According to N12-SX, BaSr5Zr6O18 (space group No. 187) has a theoretical band-gap energy of 5.10 eV.
According to GGA-PBEsol, BaSrMgIn (space group F-43m) has a theoretical band-gap energy of 0.00 eV.
At the HSE06 level, LaPdGa2Si (space group No. 44) shows a theoretical band-gap energy of 0.00 eV.
At the HSE06 level, Ta5Ni2 (space group I4/mmm) (on the lattice of Ta5Pd2) shows a theoretical band-gap energy of 0.00 eV.
At the HSE06 level, Hf2ZrGeO8 (space group No. 21) shows a theoretical band-gap energy of 5.68 eV.
According to HSE06+D3(BJ), BiSbSeTe2 (space group No. 10) (uniaxial strain ∥ [010]: +1.5%) has a theoretical band-gap energy of 0.16 eV.
At the HSE06 level, Pd2SiGe2 (space group Cm) shows a theoretical band-gap energy of 0.00 eV.
At the HSE06 level, RhPdZnAl (space group No. 99) shows a theoretical band-gap energy of 0.00 eV.
According to r²SCAN, IrZnIn2 (space group No. 194) has a theoretical band-gap energy of 0.00 eV.
At the LDA level, MgLaNi2Bi2 (space group No. 164) shows a theoretical band-gap energy of 0.00 eV.
According to WC, CrRu2Si (space group No. 166) has a theoretical band-gap energy of 0.21 eV.
At the r²SCAN level, Ta5Ru (space group No. 65) (+4.5% [100] uniaxial strain, lateral dimensions fixed) shows a theoretical band-gap energy of 0.00 eV.
According to vdW-DF3-opt1, cobalt disilicide (space group No. 140) has a theoretical band-gap energy of 0.00 eV.
At the HSE06 level, ordered Ga0.5Al0.5N (space group No. 160) (biaxial ε∥ = +3.6%, (0001) plane) shows a theoretical band-gap energy of 3.40 eV.
At the LDA level, ZnSiN2 (space group P3m1) (+1.5% uniaxial strain along [11-20]) shows a theoretical band-gap energy of 0.86 eV.
At the HISS level, SrMgZnGa2 (space group No. 119) (biaxial ε∥ = -0.75%, (110) plane) shows a theoretical band-gap energy of 0.00 eV.
According to optB88-vdW, Ga4C3 (space group R-3m) (-1.6% biaxial strain in the (0001) plane) (remark: doubtful: the gap is so narrow that the bands may be crossed or inverted) has a theoretical band-gap energy of 0.06 eV.
At the PBEsol+D3(BJ) level, Mg2Ge3O8 (space group No. 12) shows a theoretical band-gap energy of 3.42 eV.
According to r²SCAN, ZrPd3 (space group No. 139) (at the lattice parameters of TaPd3) has a theoretical band-gap energy of 0.00 eV.
At the r2SCAN+D4 level, In3GaPAs3 (space group No. 160) (remark: doubtful: the gap is so narrow that the bands may be crossed or inverted) shows a theoretical band-gap energy of 0.06 eV.
At the evGW0@r2SCAN level, MgZn3S2Te2 (space group No. 5) (uniaxial strain ∥ [100]: +1.6%) shows a theoretical band-gap energy of 3.07 eV.
At the PBEsol+D3(BJ) level, GaBiSe4 (space group Cmmm) shows a theoretical band-gap energy of 0.00 eV.
As measured, Ca2P2O7 (phase not stated) has an optical gap of 8.3 eV. According to SCAN+rVV10, calcium pyrophosphate (space group No. 12) has a theoretical band-gap energy of 5.86 eV.
Measurements on Cu2HgI4 (I-42m) find a band gap of 1.96 eV (film, optical measurement). At the r²SCAN level, tetragonal copper(I) tetraiodomercurate(II) (uniaxial strain ∥ [001]: -1.5%) shows a theoretical band-gap energy of 0.91 eV.